Ca23Ge4VO32 (space group Cmmm, No. 65); HSE06; volume 14 Å³ per atom
AgNb2Se4 (space group P3m1, No. 156); r2SCAN; volume 22 Å³ per atom
Sc6Cu2In (space group Immm, No. 71); r2SCAN; volume 21 Å³ per atom
Cu (space group Fm-3m, No. 225), no spin; r2SCAN+rVV10; volume 11 Å³ per atom [experimental value: Cu (Fm-3m): volume 11.50 Å³/atom (diffraction)]
Mn2CoGe5 (space group P-4n2, No. 118); r2SCAN; volume 14 Å³ per atom
Ba7ZnAs16S32 (space group P1, No. 1); HSEsol; volume 26 Å³ per atom
Ca7ZnGe16O40 (space group Cm); r2SCANh; volume 11 Å³ per atom
CuAlSnS4 (space group Imma); r2SCAN+rVV10; volume 19 Å³ per atom
Ba3Cr2O8 (space group R-3m); r2SCAN+rVV10; volume 15 Å³ per atom [experimental value: volume 15.68 Å³/atom (296 K, diffraction)]
HfGeS (space group P4/nmm); r2SCAN+rVV10; volume 17 Å³ per atom [experimental value: volume 17.25 Å³/atom (diffraction)]
Sc2TeSe2 (space group Immm, No. 71); r2SCAN+rVV10; volume 27 Å³ per atom
Cu3TaTeSe3 (space group R3m, No. 160); HSE06+D3; volume 22 Å³ per atom
Sr3In11 (space group Immm, No. 71); r2SCAN+rVV10; volume 28 Å³ per atom [experimental value: volume 28.10 Å³/atom (170 K, diffraction)]
Ir6Sn5B2 (space group P-62m, No. 189); r2SCAN; volume 16 Å³ per atom [experimental value: volume 16.18 Å³/atom (diffraction)]
Ba2ScRuO6 (space group Fm-3m, No. 225); r2SCAN+rVV10; volume 13 Å³ per atom
rhombohedral Sb (space group R-3m, No. 166); r2SCAN+rVV10; volume 31 Å³ per atom [experimental value: volume 30.20 Å³/atom (diffraction)]
RbSnO(AsO4) (space group Pna21, No. 33); HSE06; volume 16 Å³ per atom
Ca3MgO4 (space group Pm-3m, No. 221); HSE06; volume 13 Å³ per atom
Zn5SeS4 (space group I-4); r2SCAN+rVV10; volume 20 Å³ per atom
Ba2SrOsO6 (space group P-1, No. 2); r2SCAN; volume 16 Å³ per atom
La2Mn2O3Se2 (space group I4/mmm); r2SCAN; volume 18 Å³ per atom
Sr8BeMn3Ge8O4S24 (space group I-4, No. 82); r2SCAN; volume 23 Å³ per atom
LaScSi (space group I4/mmm, No. 139); r2SCAN; volume 26 Å³ per atom
ScIrSb (space group F-43m, No. 216); r2SCAN; volume 21 Å³ per atom
L12 La3In; r2SCAN+rVV10; volume 32 Å³ per atom [experimental value: volume 32.88 Å³/atom (diffraction)]
NbRh (space group P2/m, No. 10); r2SCAN; volume 16 Å³ per atom [experimental value: NbRh (P4/mmm): volume 15.38 Å³/atom (diffraction)]
CaCu5-type ThCo5; r2SCAN; volume 14 Å³ per atom [experimental value: volume 14.43 Å³/atom (diffraction)]
GdCo2Ni2B (space group Cmm2, No. 35); r2SCAN; volume 12 Å³ per atom
BiMg24Al15N32 (space group P1, No. 1), no spin; r2SCANh; volume 11 Å³ per atom
Ni3N (space group P6322); r2SCAN; volume 10 Å³ per atom
Sr5In2Bi6 (space group Pbam); r2SCAN+rVV10; volume 36 Å³ per atom
NbS (space group Fm-3m, No. 225); r2SCAN; volume 17 Å³ per atom [experimental value: NbS (P-6m2): volume 15.55 Å³/atom (diffraction)]